Calculated properties

[QSGW with the vertex] hexagonal gallium phosphide: minimum direct band gap from QSGW with vertex corrections = 2.37 eV, vertex-corrected QSGW band gap = 2.37 eV; vs measured: GaP (P63mc): band gap = 2.19 eV (nanostructure, film, 10 K, photoluminescence excitation)